Calculated properties

When the (1 1 0) face of C₇Cr₉N₂ (space group No. 71) is calculated with DFT-r2SCAN, the E_surf is 1.3 J/m².

When BeO₂Zn (space group No. 122) (temperature: 300, mass of: Be, mass: 65.4) is calculated with Boltzmann equation in r²SCAN, with Be's mass set to 65.4, the coherence fraction κ_C/(κ_P + κ_C) at room temperature from r2SCAN BTE calculations with one element's mass modified is 1.35 %, the r2SCAN BTE 4ph share of heat-carrying phonon scattering at room temperature with mass substitution on one element is 4.4 %, the mean free path above which phonons carry half of the heat at room temperature (Boltzmann transport equation, r²SCAN, altered mass for one element) is 131.0 nm, the κ_L along a at room temperature (BTE, r2SCAN, one element's mass modified) is 31.52 W/(m K), the phonon thermal conductivity along the b axis at room temperature from r²SCAN Boltzmann transport calculations with the mass of one atomic species modified is 31.52 W/(m K) and the lattice thermal conductivity along the c axis at room temperature (BTE, r2SCAN, one element's mass modified) is 25.98 W/(m K).

When CuK₂O₇V₂ (space group No. 113) is calculated with r²SCAN+U (remark: the magnetic order is undecided), the net magnetization is 0.1 μB per atom.

When N₂ScZr (space group No. 166) is calculated with DFT-PBEsol, the net magnetization is 0.0 μB per atom.

When As₁₀P₂Ru₄Th (space group No. 12) (temperature: 300) is calculated with DFT-HSE06, the 4ph share of the total scattering rate of heat-carrying phonons at room temperature (HSE06 phonon BTE) is 9.1 % and the phonon MFP at 50% of cumulative κ_L at room temperature from the HSE06 Boltzmann transport equation is 15.8 nm.

When GaSi4As (space group Imm2) is calculated with DFT-r2SCAN, the compression modulus is 86 GPa.

When Mn₃Nb₂Ni (space group No. 194) is calculated with DFT-r2SCAN, the compression modulus is 134 GPa.

When GeO₅TaTl (space group No. 33) is calculated with r²SCAN, from the elastic constants, the polycrystalline longitudinal sound velocity is 4.28 km s⁻¹, the S-wave velocity V_S of the polycrystalline aggregate is 2.52 km s⁻¹ and the elastic Debye temperature is 331 K.

In the lab, BiNbO4 (Pnna) shows an optical gap of 3.08 eV (at an unstated temperature, by diffuse reflectance, on a polycrystal). We ran DFT-HSE06 on bismutocolumbite (BiNbO₄) and found that its calculated bandgap energy is 4.3 eV.

When Er3Fe2C3 (space group Pnma) (double counting: fixed, bands: r2scan, kelvin: 600) is calculated with r²SCAN+DMFT at 600 K with a fixed double counting, paramagnetic, with an assumed rate for phonons, the dc resistivity ρ at T = 600 K (DMFT) is 220 μΩ·cm and the thermopower S (DMFT, PM phase, 600 K) is -17 uV/K.

When BaO₃ (space group No. 41) is calculated with DD-RSH-CAM with spin-orbit coupling, the calculated bandgap energy is 7.1 eV.

When AlCo₆Fe₅ (space group No. 71) is calculated with DFT-r2SCAN, the maximum atomic magnetic moment μ_max is 3.10 μB, the magnetization is 2.11 T, the abs(P(E_F)) is 48 % and the lowest energy among non-FM spin configurations, referenced to FM is 194 meV per magnetic atom.

When GaN₃Ra₃ (space group No. 176) is calculated with DFT-r2SCAN, the E_form is -0.5 eV/atom.

We ran G0W0@r²SCAN (with r²SCAN's spin-orbit coupling added) on YBiO3 (space group R-3) and found that its calculated minimum direct band gap (G0W0+SOC) is 5.40 eV and its calculated E_g,dir − E_g (G0W0+SOC) is 0.39 eV.

We ran r²SCAN+U on Al₃CoO₆ (space group No. 146) (temperature: 300, grain: 20) and found that its largest eigenvalue of κ_lat (r2SCAN+U, phonon BTE, T = 300 K) is 37.45 W/(m K), its r2SCAN+U BTE mean phonon thermal conductivity at room temperature neglecting phonon-isotope scattering is 35.58 W/(m K), its 4-phonon to total scattering rate ratio τ_4ph⁻¹/τ_tot⁻¹ for heat-carrying modes (phonon BTE, r2SCAN+U, 300 K) is 2.0 %, its mean free path at which the normalized cumulative κ_ph reaches 0.5 at room temperature in r²SCAN+U BTE calculations is 73.6 nm, its κ_ph,a (300 K, r2SCAN+U BTE) is 34.59 W/(m K) and its lattice thermal conductivity along the b axis at room temperature (BTE, r2SCAN+U) is 34.59 W/(m K).

We ran r²SCAN with independent particles and HSE06's gap, at 589 nm on Ba₄O₁₂SnTeZr₂ (space group No. 146) and found that its optical birefringence at λ = 589 nm (provided ħω is below the direct bandgap) is 0.045 and its index of refraction at λ = 589 nm (if hν is below the direct bandgap) is 2.24.

We ran r²SCAN+D4 on CCl₂Hf₂ (space group No. 164) and found that its E_form is -1.7 eV/atom.

We ran DFT-r2SCAN on OsTa₃W (space group No. 107) and found that its net magnetization is 0.0 μB per atom.

When Ba₃Nb₄O₁₂ (space group No. 229) is calculated with DFT-r2SCAN, the E_form is -3.1 eV/atom.

We ran DFT-r2SCAN on Cu₃Po₄Ta (space group No. 215) and found that its E_form is -0.1 eV/atom.

We ran DFT-r2SCAN on H₄KO₅Sb (space group No. 83) and found that its E_form is -1.3 eV/atom.

When the (1 0 3) face of CoFeNi₂ (space group No. 123) is calculated with DFT-r2SCAN, the E_surf is 2.4 J/m².

When BBiO₃ (space group No. 167) is calculated with DFT-HSE06, the net magnetization is 0.0 μB per atom.

We ran r²SCAN+rVV10 on HgIn₂O₄ (space group No. 227) and found that its E_form is -1.5 eV/atom.

We ran DFT-r2SCAN on LiMg2Nb3B12 (space group P6/mmm) and found that its compression modulus is 192 GPa.

We ran r²SCAN with the gap of HSE06, with independent particles on BiHf₂Ir₂PdSb₂Sc (space group No. 44) and found that its imaginary refractive index k of the film at 365 nm is 2.47 and its real part of the film's complex refractive index at 365 nm is 3.87.

We ran r²SCAN+rVV10 on In₂P₄SnZn (space group No. 82) and found that its compression modulus is 73 GPa.

When Bi₃LaSr₃ (space group No. 5) is calculated with Boltzmann equation in r²SCAN+rVV10, the off-diagonal share of the lattice thermal conductivity at room temperature from r2SCAN Boltzmann transport is 12.23 %, the lattice thermal conductivity anisotropy ratio κ_max/κ_min at room temperature (BTE, r2SCAN) is 1.07, the minimum over directions of the lattice thermal conductivity κ_l at room temperature from r2SCAN Boltzmann transport is 1.19 W/(m K), the ⟨Γ/ω⟩ (phonon BTE, r2SCAN, 300 K) is 1.58 % and the directionally averaged lattice thermal conductivity κ_L at room temperature from the r2SCAN phonon BTE is 1.23 W/(m K).

We ran r²SCAN+rVV10, for one domain at 0 K on Mg₄MnSTe₄ (space group No. 82) and found that its absolute value of the piezoelectric charge constant d_33 along the c axis is 0.0 pC/N.

When LaSb₃SnY₃ (space group No. 221) is calculated with DFT-r2SCAN, the E_form is -1.2 eV/atom.

We ran r²SCAN+rVV10 on Ba₃Sb (space group No. 12) (remark: the magnetic order is undecided) and found that its net magnetization is 0.2 μB per atom.

When ordered CuGa₀.₅Al₀.₅S₂ (space group No. 82) is calculated with DFT-HSE06, the calculated bandgap energy is 2.6 eV.